DFT results

PET-OMat-S (machine-learned potential) gives PdNiAuZn (P4/nmm) a volume of 14 Å³/atom.

revTPSS predicts that TiNbCN (R3m) has a density of states within about 0.2 eV of the Fermi level of 0.340 states/eV per atom and a mean Fermi velocity of 6.376 10⁵ m/s.

PBEsol predicts that vanadium(III) oxyfluoride (P2₁/c) has a net magnetic moment of 0.7 μB/atom.

r2SCAN gives TaCu (P4/mmm) an elastic Debye temperature of 276.6 K.

HSE06@PBE gives M'-lutetium tantalate (-1% [010] uniaxial strain) a calculated band gap of 6.0 eV.

PBE predicts that Mg₄S₂SeTe (P3m1) has a density of 2.876 g/cm³, a mean distance to the nearest neighbour of 2.535 Å, a lattice constant a of 4.237 Å, a lattice constant c of 13.66 Å and a mean distance from the Mg site to its 4 nearest neighbours of 2.590 Å.

PBEsol predicts that Ga3P2As (P3m1) (-0.8% biaxial strain in the (0001) plane) has a mean electron effective mass of 0.18 m_e.

RPBE+D3 gives LuGaO₃ (P3m1) (-3.6% (0001) biaxial strain, out-of-plane dimension fixed) a calculated band gap of 1.2 eV.

LDA predicts that spinel copper(II) gallate (Fd3̄m) has a density of states within about 0.4 eV of the Fermi level of 0.497 states/eV per atom, a spin polarisation near the Fermi level of -56.78 % and a largest spin moment on one atom of 0.542 μB.

PET-OMAD-S+D3(BJ) (machine-learned potential) gives HfPtS₂Se₂ (Pm) (remark: without LO-TO splitting) a highest zone-center phonon frequency of 337 cm-1.

r2SCAN gives Li3Mn3O4F4 (C2/m) a net magnetic moment of 0.9 μB/atom.

PBEsol gives MgZrTiO₅ (Amm2) (sheared by +1.5% between the [100] and [010] axes) a hole mass (harmonic mean over directions) of 3.137 m_e, an energy relative to the unstrained cell of 0.667 meV/atom and a shear stress of 1.151 GPa.

PET-MAD-S 1.6 (machine-learned potential) gives HfTiVN₃ (P3m1) (at p = 4 GPa) a volume of 10 Å³/atom.

PBE gives V₉Mn₃B₈ (P2/m) a lattice constant a of 5.614 Å, a lattice constant b of 3.017 Å, a lattice constant c of 11.22 Å and a β of the conventional cell of 90.00 °.

r2SCAN predicts that Ti2GeSiO8 (C2/m) (on the lattice of Sn2GeSiO8) has a mean electron effective mass of 0.65 m_e.

LDA gives zirconium tetrachloride (P2/c) a mean electron effective mass of 2.07 m_e.

HSE06@PBE gives ZrSi5N8 (Pm) (on the lattice of GeSi5N8) a calculated band gap of 4.3 eV.

PBEsol predicts that ZnLu2O4 (I4/mmm) has a volume of 12 Å³/atom.

RPBE gives CoCu (Pmmn) (in the unit cell of PtCu) (remark: doubtful) a mean Fermi velocity of 2.768 10⁵ m/s.

PBEsol gives Pb₄C₃Ge (Cm) (remark: doubtful: it includes the strain energy of another functional's geometry) a formation energy of 0.8 eV/atom.

PBEsol gives ZrVSe₄ (Pc) (under biaxial strain of +0.8% in the (001) plane) a net magnetic moment of 0.2 μB/atom.

LDA predicts that Sc₃B₅N₈ (P3m1) has a density of states within about 0.4 eV of the Fermi level of 0.280 states/eV per atom.

PET-OMat-S (machine-learned potential) gives BaSc₂SnO₆ (R32) (at p = 12 GPa) a volume of 13 Å³/atom.

HSE06@PBE predicts that MgZn₂O₃ (P3m1) (at p = 16 GPa) has a calculated band gap of 3.3 eV. Experiment gives MgZn2O3 (alloy, P63mc) a band gap of 3.99 eV (film, optical transmission).

mBJ predicts that ZnLaScO₄ (I4mm) has a hole mass (harmonic mean over directions) of 0.817 m_e.

r2SCAN gives Ta2O5 (Cmmm) an energy relative to the I4/mmm structure of -162.9 meV/atom.

r2SCAN gives In2AlSb3 (I-4m2) a volume of 33 Å³/atom.

LDA predicts that AlB2N2P (Imm2) (remark: doubtful: it includes the strain energy of another functional's geometry) has a formation energy of -0.8 eV/atom.

HSE06 gives Ti₄PdPt₃Sn₄ (P4̄3m) (sheared by +6.75% between the [110] and [001] axes) a calculated band gap of 0.9 eV.

PBE gives Ge3SiO8 (C2) (+2% uniaxial strain along [100]) an energy relative to the unstrained cell of 0.748 meV/atom and a uniaxial stress, positive in tension of 0.819 GPa.

PET-OMAD-S+D3(BJ) (machine-learned potential) gives Mo₄S₃Te₅ (Pm) a bulk modulus of 67 GPa.

PBE gives rubidium fluoride (Fm3̄m) (in the unit cell of CsF) a mean distance to the nearest neighbour of 3.056 Å and a mean distance from the Rb site to its 6 nearest neighbours of 3.056 Å.